When Cr6Be7 (R-3m) is calculated with DFT (PBE), the largest atomic moment is 0.78 μB, the magnetisation is 0.00 T, the size of the spin polarisation at Fermi level is 0.0 % and the lead of parallel spins over the best other order is -2 meV per magnetic atom.
We ran r²SCAN+U on PrMnO3 (Pnma) (remark: 4f levels left out) and found that its theoretical band gap is 0.2 eV. In the lab, it shows a band gap of 1.0 eV (perovskite, 30 K, pump-probe reflectance action spectrum).
When Sr2CoFeO6 (#166) is calculated with DFT (r2SCAN), the density is 5.61 g/cm³, the energy above competing phases is 3 meV/atom, the cohesive energy is 5.16 eV/atom and the states at Fermi level is 0.23 per eV per atom.
We ran DFT (r2SCAN) on AcCmTl2Po4 (#119) and found that its theoretical band gap is 1.1 eV.
When Hg3Re2O8 (#12) (spin-unpolarized) is calculated with r²SCAN+rVV10, the theoretical least direct gap is 1.63 eV.
We ran an independent-particle absorption spectrum (r²SCAN, shifted to HSE06's gap) on ZrSnCl6 (#163) (gap: HSE06, wavelength: 589, thickness: 500) and found that its theoretical height of the onset of absorption above the band gap is 0.03 eV, its refractive index at 589 nm is 2.05 and its birefringence at 589 nm is 0.216.
We ran DFT (r2SCAN) on Ba2CeTaO6 (#225) and found that its energy of formation is -3.4 eV per atom.
We ran DFT (r2SCAN) on rock-salt TlBr (Fm-3m) and found that its theoretical band gap is 2.5 eV. In the lab, TlBr (phase not stated) shows a band gap of 2.66 eV (single crystal, 4.2 K, indirect).
When RbPbBiF6 (#107) is calculated with HSEsol, the net moment is 0.0 μB per atom.
We ran r²SCAN linear response on TlFeSe2 (#12) and found that its magnon bandwidth by linear response is 235 meV, its Curie-Weiss temperature by linear response is -2283 K and its magnon speed by linear response is 96.7 km/s.
We ran hybrid DFT (HSE06) on Ra2CuAlS4 (#70) and found that its energy of formation is -1.6 eV per atom.
When NbRhGe (#62) is calculated with DFT (PBE), the density is 9.49 g/cm³, the energy above competing phases is -103 meV/atom, the cohesive energy is 6.10 eV/atom and the states at Fermi level is 0.23 per eV per atom.
When Na2TlGdCl6 (#148) is calculated with r²SCAN+rVV10, the density is 3.49 g/cm³, the energy above competing phases is 64 meV/atom and the cohesive energy is 3.81 eV/atom.
We ran hybrid DFT (HSE06) on Mn2O3 (R-3) and found that its band gap by HSE06 is 2.20 eV. Experimentally, Mn2O3 (ζ, perovskite, P-1) has a band gap of 0.45 eV (direct).
We ran DFT (r2SCAN) on Li2Si2O5 (Aea2) and found that its net moment is 0.0 μB per atom.
We ran HSEsol on Na2GeN2 (P-4m2) and found that its theoretical band gap is 1.6 eV.
When Fe5Ni4Ge4 (#215) is calculated with DFT (r2SCAN), the largest atomic moment is 3.17 μB, the magnetisation is 1.14 T, the size of the spin polarisation at Fermi level is 16 % and the lead of parallel spins over the best other order is 32 meV per magnetic atom.
When AlB2-type calcium disilicide is calculated with DFT (r2SCAN), the volume is 20 Å³ per atom. As measured, CaSi2 (P-3m1) has a volume of 22.25 Å³/atom (diffraction).
When montroydite (HgO) (Pnma) is calculated with r²SCAN+rVV10, the net moment is 0.0 μB per atom.
When U7B2C7 (#65) is calculated with DFT (r2SCAN) (remark: the magnetic order is undecided), the largest atomic moment is 1.33 μB, the magnetisation is 0.00 T and the size of the spin polarisation at Fermi level is 0.0 %.
When vanadium diiodide (VI2) (#166) is calculated with r²SCAN+rVV10, the largest atomic moment is 2.63 μB, the magnetisation is 0.00 T and the lead of parallel spins over the best other order is -9 meV per magnetic atom.
When CsBiFe2O5 (#13) is calculated with PBE+U, the volume is 16 Å³ per atom.
We ran DFT (r2SCAN) on Mn2ZnGe (#123) and found that its spin polarisation of a current along its best direction is 0.0 %, its largest altermagnetic splitting is 0.00 eV, its mean altermagnetic splitting is 0.000 eV and its lead of the best altermagnetic order over the best other is 0.0 meV per magnetic atom.
We ran DFT (PBE) on Ti7B10C2 (#187) and found that its bulk modulus is 250 GPa.